Simulation summary

formula, space group, functional, E_form [eV/atom], expt.
Mg₄NiPd, "P4/mmm, no. 123", r²SCAN, -0.29, -
Mg₅Sn₆, "C2/m, no. 12", r²SCAN, -0.04, -
KMnVS₃, "Cmcm, no. 63", r²SCAN, -1.25, -
CuMgSbSe3, P21/m, r²SCAN, -0.55, -
Sr₃Zn₂Al, "Pnma, no. 62", r²SCAN, -0.17, -
CaCrO₄, "Cmcm, no. 63", r²SCAN, -2.49, "CaCrO4 (I41/amd): formation enthalpy = -1379 kJ/mol, or -2.382 eV/atom (298.15 K)"
Ba₂SrSnSe₄, "P2/m, no. 10", r²SCAN+rVV10, -1.87, -
Cs₃Rb₂(O₂)₄, "C2/m, no. 12", r²SCAN+rVV10, -1.03, -
Zr₄RhC₂, "Cmcm, no. 63", r²SCAN, -0.82, -
RaPu(PO₄)₂, "C2/c, no. 15", r²SCAN, -3.03, -
TlAlI₄, "P2₁/c, no. 14", r²SCAN+rVV10, -0.78, -
TiFeNiAl, "F4̄3m, no. 216", r²SCAN, -0.48, -
ThTl₄Po₄, "C2/m, no. 12", r²SCAN+rVV10, -0.53, -
Na2OsBr6, P21/c, r²SCAN+rVV10, -0.91, -
B33 ZrNi, "Cmcm, no. 63", r²SCAN, -0.46, "formation enthalpy = -101 kJ/mol (give or take 0.016, by direct synthesis calorimetry)"
C₆H₁₄F₄HfN₂O₂, "C2/c, no. 15", r²SCAN+rVV10, -0.97, -